Computed values

Calculations on Cs2UBr4F2 [C2/m] with HSE06 yield a calculated E_gap of 3.47 eV.

With HSE06, we obtain for Ag7NbS6 [P1] a calculated E_gap of 1.74 eV.

With HSE06, we obtain for Ba2ZnAmO6 [Fm-3m] a calculated E_gap of 2.26 eV.

With HSE06, we obtain for (C4H6O4)(CH4N2S)2 [P-1] a calculated E_gap of 3.66 eV.

Calculations on EuGa2Br8 [C2/m] with HSE06 yield a calculated E_gap of 2.57 eV.

With HSE06, we obtain for ScPaMoO6 [P-31c] a calculated E_gap of 1.32 eV.

With HSE06, we obtain for K4NaH5 [R-3m] a calculated E_gap of 4.46 eV.

With r2SCAN+U, we obtain for Na2FeAlSi4O12 [C2] a calculated E_gap of 3.19 eV.

Calculations on SrEuO(BO3) [Pnma] with r2SCAN yield a calculated E_gap of 0.53 eV.

Calculations on Rb3MnIn3Br8 [R-3m] with HSE06 yield a calculated E_gap of 3.43 eV.

Calculations on Nb12IrSn3 [Pmmm] with r2SCAN yield a calculated E_gap of 0.00 eV.

With r2SCAN+rVV10, we obtain for SrAuBi [P63/mmc] a calculated E_gap of 0.00 eV.

With HSE06, we obtain for C22H12N4 [P-1] a calculated E_gap of 1.09 eV.

Calculations on SrRh2Ir3 [P6/mmm] with r2SCAN yield a calculated E_gap of 0.00 eV.

With GW (G0W0 from r2SCAN), we obtain for Sr3DyRhO6 [R-3c] (remark: 4f levels left out) a calculated E_gap of 4.24 eV.

Calculations on Mg3N2 [P6_3/mmc] with HSE06 yield a calculated E_gap of 2.51 eV. Experiment gives Mg3N2 (Ia-3) a band gap of 2.8 eV.

With HSE06, we obtain for CdBeSe2 [Cm] a calculated E_gap of 2.46 eV.

With GW (G0W0 from r2SCAN), we obtain for BaGeO3 [P2_12_12_1] a calculated E_gap of 6.46 eV.

With HSE06, we obtain for CaTcO4 [I4_1/a] a calculated E_gap of 1.76 eV.

Calculations on Rb3DyTa2O8 [P-3m1] with HSE06 (remark: 4f levels left out) yield a calculated E_gap of 5.88 eV.

With HSE06, we obtain for Tl3LaPu2Te6 [C2/m] a calculated E_gap of 1.38 eV.

With r2SCAN, we obtain for Ti3Pd4 [R-3] a calculated E_gap of 0.00 eV.

With HSE06, we obtain for C4H14F5InN2 [Ibam] a calculated E_gap of 7.48 eV.

Calculations on triclinic Cu4O(AsO4)2 with HSE06 yield a calculated E_gap of 3.70 eV.